At the DFT-PBE level, a neutral Ti vacancy (site 2 of 2) in TiSiO4 [P2] (36-atom cell) shows a cell spin magnetic moment of 4 μB and a maximum local spin moment of 0.739 μB.
At the DFT-PBE level, chalcopyrite MgSiN2 [I-42d] shows an a-axis lattice constant of 4.623 Å, a c of 8.078 Å, a crystallographic density D_x of 3.093 g/cm^3, a mean nearest-neighbour distance of 1.849 Å and a Mg–neighbour distance averaged over the 4 closest atoms of 2.108 Å. In experiments on MgSiN2 (Pna21), the density is 3140 kg/m³ (ceramic, 300 K).
At the PBE0@PBE level, an ultrathin sheet of Hf3Se5S [#157] (number of layers: 1) shows a CBM depth below vacuum of 4.24 eV.
At the SCAN level, Cl at the O position (Cl_{O}) in cubic Ag2O [#224] (on 1 of 8 sublattice sites) (remark: doubtful: it includes the strain energy of another functional's geometry) shows an energy of substitution of 1.34 eV.
At the DFT-PBE level, HfGeSi2O8 [#119] (remark: doubtful: the cell and its end members may not have kept one structure) shows a mixing energy relative to HfSiO4 and GeSiO4 in the I41/amd structure of 50.05 meV per atom.
At the LAK level, C at the N position (C_{N}) (next to 1 Ga and 3 In) in ordered In0.5Ga0.5N [#156] (+0.75% biaxial strain in the (0001) plane (indexed on the ordered cell), 1 in 18) shows a cell spin magnetic moment of 1 μB and a maximum local spin moment of 0.249 μB.
At the MACE-MPA-0 (machine-learned potential) level, a neutral N vacancy (V_{N}) in Ge2N2O [#36] (30 atoms per supercell, pure elements as reference) shows an E_form of 1.80 eV.
According to DFT-PBE, Mn3Fe3Ge2 [#38] has a DOS near E_F (about ±0.4 eV) of 0.895 states/eV per atom, a spin polarization near the Fermi level of 9.59 % and a maximum local spin moment of 1.899 μB.
According to DFT-PBEsol, a (001)-oriented surface of Ni2AuSn [#63] (8.6 Å thick film) has a DOS near E_F (about ±0.2 eV) of 0.693 states/eV per atom.
According to DFT (LDA), a slab cut parallel to the (11-20) plane of ordered GaP0.5Sb0.5 (~8 Å slab cut parallel to the {110} planes of the cubic parent structure) has a CBM depth below vacuum of 4.26 eV.
According to PBE+D3(BJ), VCl3 [#148] has an a-axis lattice constant of 5.933 Å, a c of 17.27 Å, a crystallographic density D_x of 2.976 g/cm^3, a mean nearest-neighbour distance of 2.367 Å and an average layer-to-layer distance of 5.758 Å. Experiment gives VCl3 (R-3) a = 6.01, c = 17.34 Å (single crystal) and a density of 2.82 g/cm³ (293 K, pyknometry).
At the PBE+D3(BJ) level, BiSbS2I2 [Pmn21] shows a ΔH_f of -0.60 eV per atom.
At the DFT-PBEsol level, Pd (remark: doubtful: the average over energy may be far from the value at the Fermi level itself, and can even change the other way) shows a DOS near E_F (about ±0.4 eV) of 1.653 states/eV per atom.
According to SevenNet-l3i5 (machine-learned potential), monoclinic InGaO3 [C2/m] has an average volume per atom of 12.9 A^3/atom. Measurements on InGaO3 (P63/mmc) find a volume of 11.42 Å³/atom (diffraction).
At the DFT-PBE level, ordered Sc0.4In0.2Al0.4N [#8] shows a m_e* of 0.56 m_0.
According to DFT-HSE06, a (001)-oriented surface of In2WO6 [#136] (9.6 Å thick film) has an E_vac − E_VBM of 5.80 eV.
At the DFT-PBE level, a (100)-oriented surface of ordered ZnS0.8Te0.2 [#119] (7.9 Å thick film) shows a specific surface energy of 0.32 J m-2.
According to SevenNet-0+D3(BJ) (machine-learned potential), neutral antisite Sb on the Bi sublattice (Sb_{Bi}) (site 4 of 4) in Bi2SbTe3 [#156] (36 atoms per supercell, pure elements as reference) has an E_form of 0.07 eV.
According to DFT-PBE, ordered Ge1.5Si1.5N4 [#6] (remark: doubtful: it includes the strain energy of another functional's geometry) has a ΔH_f of -0.47 eV per atom.
According to HSE03, a (11-20)-oriented surface of wurtzite BeSe (14.6 Å thick film) has a calculated band gap of 3.80 eV. As measured, bulk BeSe (F-43m) has a band gap of 4.2 eV.
At the PET-OMat-S (machine-learned potential) level, Al at the Ge position (Al_{Ge}) (site 2 of 2) in Zr3Ge3N8 [#5] (on 1 of 6 sublattice sites) shows an energy of substitution of -1.68 eV.
At the DFT-PBE level, CdSnPAs [#160] shows a DOS near E_F (about ±0.2 eV) of 0.231 states/eV per atom and an average electron speed at the Fermi level of 3.628 10⁵ m/s.
At the DFT-r2SCAN level, a neutral Si vacancy (site 1 of 2) in Si3GeO8 [Cmmm] (24-atom cell) shows an average nearest-neighbor outward relaxation at the defect site of 0.123 Å and a displacement d_max of the most displaced host atom of 0.166 Å.
At the DFT-r2SCAN level, InGaAlAs3 [#6] shows an In–neighbour distance averaged over the 4 closest atoms of 2.610 Å and a Ga–neighbour distance averaged over the 4 closest atoms of 2.477 Å.